Simulation summary

When tetragonal PbLaS$_2$F [No. 129] (at the lattice parameters of BaLaS$_2$F) is calculated with HSE06 (remark: without LO-TO splitting), the highest optical phonon frequency at Γ is 351 1/cm.

We ran PBEsol on CuHf2As3 [P-4m2] (on the lattice of CuHf2Sb3) and found that its lowest optical phonon frequency at Γ (imaginary shown as negative) is 44.21 1/cm.

We ran rVV10 on orthorhombic GeHf$_3$C$_3$Sn [No. 25] (remark: without LO-TO splitting) and found that its highest optical phonon frequency at Γ is 652 1/cm.

When trigonal KGeSb [No. 156] is calculated with HSE06, the electron effective mass m* is 0.08 mₑ.

We ran r2SCAN on monoclinic Cu$_2$Ga$_2$Se$_3$S [No. 5] and found that its volume is 21.0 Å³ per atom.

We ran MACE-MPA-0 (machine-learned potential) on Na4AuHCl2 [P2/m] (remark: without LO-TO splitting) and found that its highest optical phonon frequency at Γ is 509 1/cm.

When Pt5Pd [Cmmm] (+4.5% shear strain between [001] and [100]) is calculated with r2SCAN+D3(BJ), the density of electronic states g(E) within roughly 0.2 eV on either side of the Fermi level is 1.614 states/eV per atom, the E$_{strain}$ is 7.001 meV atom⁻¹ and the tangential stress is 3.539 GPa.

When rhombohedral Rb$_4$MgP$_2$ [No. 166] is calculated with PET-MAD-S 1.6 (machine-learned potential), the C$_{44}$ is 4.05 GPa, the Voigt-Reuss-Hill Poisson ratio ν$_{VRH}$ is 0.325, the polycrystalline longitudinal sound velocity is 2.986 km/s, the isotropic aggregate V$_S$ is 1.522 km/s and the elastic-constant Debye temperature T$_D$ is 146.9 K.

When tetragonal NbCu$_2$Zn$_3$ [No. 123] is calculated with PET-OMat-S (machine-learned potential) (remark: without LO-TO splitting), the highest optical phonon frequency at Γ is 219 1/cm.

We ran r2SCAN on trigonal YAgSeS [No. 156] (remark: without LO-TO splitting) and found that its highest optical phonon frequency at Γ is 326 1/cm.

When tetragonal Cd$_2$SbI [No. 122] is calculated with LDA (remark: doubtful), the reciprocal of the direction-averaged inverse hole effective mass is 0.553 mₑ.

We ran LDA on hexagonal TiNiSb [No. 186] and found that its volume is 15.7 Å³ per atom. In experiments on TiNiSb (F-43m), the volume is 16.87 Å³/atom (diffraction).

We ran optB86b-vdW on hexagonal HfTa$_2$Nb$_3$N$_6$ [No. 187] and found that its E$_{form}$ is -1.38 eV/atom.

We ran r2SCAN+D3(BJ) on cubic indium orthoniobate [No. 216] (remark: without LO-TO splitting) and found that its highest optical phonon frequency at Γ is 993 1/cm. In the lab, InNbO4 (P2/c) shows a highest zone-centre phonon of 817 cm⁻¹ (powder, Raman spectroscopy).

We ran TASK on scheelite SrWO4 [I41/a] (-0.8% uniaxial strain along [110]) and found that its computed band gap E$_g$ is 5.51 eV.

When tetragonal Mg$_2$TaIn [No. 123] (at the lattice parameters of Mg$_2$HfIn) is calculated with SOGGA11, the density of electronic states g(E) within roughly 0.2 eV on either side of the Fermi level is 0.483 states/eV per atom and the average band velocity magnitude at E$_F$ is 4.477 10⁵ m/s.